Calculated properties

As measured, GaP (F-43m) has a volume of 20.24 Å³/atom (diffraction). PET-OMAD-S (machine-learned potential) predicts that zinc-blende GaP in F-43m has a volume per atom of 20.1 Å³ per atom.
DFT-PBEsol predicts that ordered Ta₀.₇₅Nb₀.₂₅C in P4/mmm has a stiffness matrix element C33 of 780.6 GPa, a stiffness matrix element C44 of 173.6 GPa, a Poisson's ratio from the Hill-averaged bulk and shear moduli of 0.238, a longitudinal wave velocity of the polycrystalline aggregate of 6.962 km s⁻¹, a shear sound speed (polycrystalline) of 4.080 km s⁻¹ and a Debye temperature ΘD from the average sound velocity of 606.1 K.
Experiment gives unstrained Sn (I41/amd) a volume of 27.06 Å³/atom (298 K, diffraction). DFT-r2SCAN gives β-tin (biaxially strained by +2% in the (001) plane) a volume per atom of 28.3 Å³ per atom.
DFT-r2SCAN gives CuAl4 in I4/m a mean density of states in a window of roughly ±0.2 eV centred on EF of 0.336 states/eV per atom, an orientationally averaged unscreened plasma frequency of 9.960 eV, a Drude ħω_p (ab-plane component) of 9.566 eV, a Drude plasma energy ħω_p along the c axis of 10.71 eV, a mean ρ0 × λ over crystal directions of 6.891 10⁻¹⁶ Ω m² and a ρ0λ within the basal plane of 7.523 10⁻¹⁶ Ω m².
Experimentally, La2O3 (C-form, Ia-3) has an optical gap of 5.6 eV (film, onset of strong absorption, UV absorption edge). DFT-PBE predicts that A-lanthanum oxide (biaxially strained by +1.2% in the (0001) plane) has a computed min. direct gap of 3.973 eV.
MACE-MPA-0 (machine-learned potential) gives InGaNSb in R3m a frequency of the lowest Γ-point optical mode (negative values denote imaginary frequencies) of 59.69 cm^-1.
DFT-PBE gives WMoC in P3m1 a mean density of states in a window of roughly ±0.2 eV centred on EF of 0.466 states/eV per atom and an average vF of 6.574 10⁵ m/s.
LAK gives ringwoodite (magnesium orthosilicate) (+2.4% axial strain in the [001] direction) (remark: doubtful) a hole effective mass (harmonic mean over directions) of 5.179 m_e.